DFT results

AlYN₂ (P3m1, #156), +3% biaxial strain in the (0001) plane by PBEsol → aggregate shear-wave velocity VS 3.226 km/s, θD from the mean sound velocity 443.4 K
aluminum arsenide (AlAs), -1% uniaxial strain along [111] by PBE → average volume per atom 23 Å³/atom; vs lab value: unstrained AlAs (F-43m): volume = 22.67 Å³/atom (diffraction)
Heusler GaPd₂Sc by r²SCAN → D(E) averaged from about 0.2 eV below to about 0.2 eV above EF 0.456 states/eV per atom, average band velocity magnitude at EF 6.663 10⁵ m/s
sodium chloride (NaCl), -1.5% biaxial strain in the (001) plane by PBEsol → energy relative to the unstrained structure 2.795 meV atom⁻¹, ⟨σ∥⟩ (tension positive) -1.079 GPa
C15 Pt₂La (Fd3̄m, #227) by PBEsol → D(E) averaged from about 0.2 eV below to about 0.2 eV above EF 0.376 states/eV per atom, Voigt–Reuss–Hill shear modulus 72.29 GPa, polycrystalline Young's modulus (Hill) 189.2 GPa, elastic tensor component C11 239.0 GPa, elastic tensor component C12 127.8 GPa, elastic tensor component C44 86.18 GPa
SrGaSiH (P3m1), +1.2% biaxial strain in the (0001) plane by HSE06@PBE → calculated bandgap 0.8 eV
ScAlN2 (R3m) by PBEsol → calculated direct gap Eg,dir 3.097 eV
lanthanum hexaboride (LaB₆) (Pm3̄m, #221), at 10 GPa by r²SCAN → calculated bandgap 0.0 eV